Calculations on the (11-20) surface of Ga3As2Sb (P3m1) (4.1 Å film) with DFT-PBEsol yield a calculated lowest direct band-gap energy E_dir of 1.529 eV. Calculations on NiCuAl intermetallic (Imm2) with DFT-PBE yield a density of states within about 0.2 eV of the Fermi energy of 0.479 states/eV per atom and a Fermi velocity averaged over the Fermi surface of 6.197 10⁵ m/s. With SCAN, we obtain for Sb incorporated on the Sn sublattice in ordered Sn0.25Si0.25Ge0.5 (P3m1) (1 in 9) (remark: doubtful: it includes the strain energy of another functional's geometry) a ΔE_sub of 0.39 eV. With DFT-r2SCAN, we obtain for the neutral Mo vacancy (next to 1 Ge and 9 Si) in Mo3GeSi5 (Fmm2) (27-atom cell) an average nearest-neighbor outward relaxation at the defect site of -0.020 angstrom and a maximum host-atom displacement Δr_max of 0.106 angstrom. With HSE06@PBE, we obtain for a sheet of Li2Mo6P3Cl3 (Pm) (1 layer) (remark: doubtful) an electron affinity χ of 3.78 eV. With DFT-PBE, we obtain for the (100) surface of ScTaGa2Si2 (scandium tantalum gallium silicide) (C2) (8.9 Å film) a surface energy σ of 1.07 J m-2. With DFT-PBE, we obtain for the (0001) surface of Mn3Sn intermetallic (P63/mmc) (6.5 Å film) a surface energy σ of 1.55 J m-2. Measurements on AuBr (I41/amd) find a = 6.94, c = 9.252 Å (diffraction). Measurements on AuBr (phase not stated) find a density of 7.9 g/cm³. Calculations on I-AuBr with PBE+D3(BJ) yield a density of 8.214 g/cm^3, a ⟨dNN⟩ of 2.433 angstrom, a unit cell dimension a of 7.025 angstrom, a unit-cell parameter c of 9.072 angstrom and a mean Br–neighbor distance (2 nearest neighbors) of 2.433 angstrom. With DFT-PBE, we obtain for the (100) surface of InBi intermetallic (P4/nmm) (12.4 Å film) a density of states within about 0.2 eV of the Fermi energy of 0.569 states/eV per atom. Calculations on ZrHf2C3 (zirconium hafnium carbide) (C2/m) with DFT-r2SCAN yield a calculated energy band gap of 0.00 eV. With r²SCAN+rVV10, we obtain for a neutral Cl vacancy in rhombohedral CrCl3 (R-3) (32-atom cell, Cr-rich) (remark: doubtful: it includes the strain energy of another functional's geometry) a formation energy E_f of 1.05 eV. With DFT-r2SCAN, we obtain for K2GeAs2 (C2/c) a calculated largest Eg near the Fermi energy of 1.141 eV and a calculated energy gap between occupied and unoccupied states of 1.141 eV. Calculations on Zn4SSeTe2 (Cm) with DFT-PBE yield a V/N of 25.4 Å3/atom. Calculations on InScSiGeO7 (P1) with MACE-MPA-0 (machine-learned potential) yield a Debye temperature ΘD from the average sound velocity of 501.8 K. With DFT (LDA), we obtain for a sheet of Sc4SeS5 (remark: doubtful) an IP of 6.69 eV. With DFT-r2SCAN, we obtain for ordered Sn0.375Ge0.625 (Cm) a V/N of 27.4 Å3/atom.